{"compound": "trigonal Ge2V2Te5", "space_group": "P-3m1", "method": "PET-OMat-S (machine-learned potential)", "formation energy per atom [eV atom⁻¹]": -0.1}
{"compound": "tetragonal BaSnHf2O6", "space_group": "P4/mmm", "system": "at 5 GPa", "method": "PBE0", "calculated minimum direct band gap [eV]": 4.966}
{"compound": "monoclinic magnesium metagermanate", "space_group": "Cm", "system": "+0.5% uniaxial strain along [100]", "method": "r2SCAN", "volume per atom [Å3/atom]": 11, "expt.": "unstrained MgGeO3 (C2/c): volume 10.88 Å³/atom (293 K, diffraction)"}
{"compound": "RuCoSi2", "space_group": "P4/mmm", "system": "at 12 GPa", "method": "PW91", "density of states N(E) averaged over approximately EF ± 0.2 eV [states/eV per atom]": 0.456}
{"compound": "hexagonal ordered YIn0.5Ga0.5S3", "space_group": "P-6m2", "system": "at 1.5 GPa", "method": "r2SCAN", "volume per atom [Å3/atom]": 23}
{"compound": "monoclinic Bi3SbPO4Cl", "space_group": "Cm", "system": "-1.2% biaxial strain in the (001) plane", "method": "PBE", "a-axis lattice constant [Å]": 12.52, "length of lattice vector b [Å]": 3.808, "c [Å]": 8.105, "volumetric mass density [g/cm^3]": 7.736, "average nearest-neighbor distance ⟨dNN⟩ [Å]": 2.345, "minimum first-shell distance around Bi [Å]": 2.188}
{"compound": "orthorhombic strontium tin oxide", "space_group": "Cmcm", "method": "r2SCAN", "volume per atom [Å3/atom]": 13, "expt.": "SrSnO3 (Pnma): volume 13.13 Å³/atom (diffraction)"}
{"compound": "SnSi2O6", "space_group": "C222", "system": "at 5 GPa", "method": "PBE", "a-axis lattice constant [Å]": 5.193, "length of lattice vector b [Å]": 9.198, "c [Å]": 5.859, "volumetric mass density [g/cm^3]": 3.215, "average nearest-neighbor distance ⟨dNN⟩ [Å]": 1.647, "minimum first-shell distance around Sn [Å]": 1.933}
{"compound": "TiN", "space_group": "Fm-3m", "system": "on the lattice of HfN", "method": "PBE", "density of states N(E) averaged over approximately EF ± 0.2 eV [states/eV per atom]": 0.572, "mean magnitude of the group velocity on the Fermi surface [10⁵ m/s]": 5.575}
{"compound": "trigonal VReS3Se", "space_group": "P3m1", "method": "PBE+D3(BJ)", "volume per atom [Å3/atom]": 17}
{"compound": "K2TiAs2", "space_group": "Ibam", "method": "PBE", "Debye temperature from elastic constants [K]": 185.7}
{"compound": "PbGe4Se3Te2", "space_group": "R3m", "method": "PBEsol", "volumetric mass density [g/cm^3]": 6.642, "average nearest-neighbor distance ⟨dNN⟩ [Å]": 2.805, "a-axis lattice constant [Å]": 4.087, "c [Å]": 51.32, "⟨d⟩ from the Pb site to its 3 NNs [Å]": 2.909}
{"compound": "Mo3S4Te2", "system": "two-dimensional crystal, -0.8% uniaxial strain along a shortest lattice vector", "method": "GLLB-SC", "calculated minimum direct band gap [eV]": 2.298}
{"compound": "orthorhombic CoPdGe2", "space_group": "Pmn21", "system": "+1.5% uniaxial strain along [100]", "method": "rSCAN", "density of states N(E) averaged over approximately EF ± 0.2 eV [states/eV per atom]": 0.309, "elastic strain energy [meV/atom]": 0.567, "stress along the uniaxial loading direction (positive for tension) [GPa]": 1.080}
{"compound": "trigonal Sc2Ge2Te5", "space_group": "P-3m1", "system": "at 8 GPa", "method": "rev-vdW-DF2", "volume per atom [Å3/atom]": 25}
{"compound": "monoclinic ordered W0.5Mo0.5SeTe", "space_group": "Pm", "method": "PBE", "density of states N(E) averaged over approximately EF ± 0.4 eV [states/eV per atom]": 0.302}
{"compound": "orthorhombic ordered In0.6Ga0.2Al0.2P", "space_group": "Imm2", "system": "+5.4% shear strain between [100] and [010]", "method": "r2SCAN", "reciprocal of the direction-averaged inverse hole effective mass [m_0]": 0.224, "elastic strain energy [meV/atom]": 5.906, "shearing stress [GPa]": 1.494}
{"compound": "orthorhombic Pb2TiSnO6", "space_group": "Pmm2", "system": "-0.75% biaxial strain in the (100) plane", "method": "PBE", "reciprocal of the direction-averaged inverse hole effective mass [m_0]": 0.599, "elastic strain energy [meV/atom]": 1.009, "average in-plane stress (tensile positive) [GPa]": -1.327}
{"compound": "tetragonal SrRu2TiO6", "space_group": "P4/mmm", "method": "r2SCAN", "formation energy per atom [eV atom⁻¹]": -1.6}
{"compound": "cubic ordered BaZr0.5Hf0.5O3", "space_group": "Fm-3m", "method": "MACE-MPA-0+D3(BJ) (machine-learned potential)", "volume per atom [Å3/atom]": 15}
{"compound": "BaMnSb2", "space_group": "I4/mmm", "method": "PBEsol", "remark": "not the ground state", "magnetic moment [μ_B/atom]": 0.9}
{"compound": "rhombohedral MgInAlO4", "space_group": "R3m", "system": "-1% uniaxial strain along [1-100]", "method": "PBE+rVV10L", "calculated band-gap energy [eV]": 2.4}
{"compound": "monoclinic zirconium trisulphide", "space_group": "P21/m", "system": "-2% biaxial strain in the (001) plane", "method": "r²SCAN+D3(BJ)", "lowest optical phonon frequency at Γ (imaginary shown as negative) [1/cm]": 83.02}
{"compound": "orthorhombic Nb2HfSi6", "space_group": "C222", "method": "revPBE", "volume per atom [Å3/atom]": 15}
{"compound": "rhombohedral Ni2NF", "space_group": "R3m", "method": "r2SCAN", "magnetic moment [μ_B/atom]": 0.2}
{"compound": "monoclinic TiGe3O8", "space_group": "C2/m", "method": "mBJ", "calculated band-gap energy [eV]": 3.2}
{"compound": "rhombohedral MgGeTi2O6", "space_group": "R3", "method": "PBE", "calculated band-gap energy [eV]": 1.7}
{"compound": "SiGe", "space_group": "Pmma", "system": "+5.4% shear strain between [010] and [100]", "method": "B3PW91", "calculated minimum direct band gap [eV]": 1.474}
{"compound": "hexagonal ordered Si0.5Sn0.5", "space_group": "P63mc", "method": "PBE", "remark": "doubtful: the gap is so narrow that the bands may be crossed or inverted", "calculated band-gap energy [eV]": 0.1}
{"compound": "SrRuO3", "space_group": "Pm-3m", "system": "on the lattice of SrFeO3", "method": "PBE", "calculated band-gap energy [eV]": 0.0, "expt.": "unstrained SrRuO3 (Pnma): band gap 0 eV (a metal, no gap)"}
{"compound": "K2WCl6", "space_group": "Fm-3m", "system": "at 1 GPa", "method": "PBEsol", "DOS(EF) [states/eV per atom]": 1.119}
{"compound": "CoSBr", "system": "sheet", "method": "rev-vdW-DF2", "electron affinity (EA) [eV]": 5.9}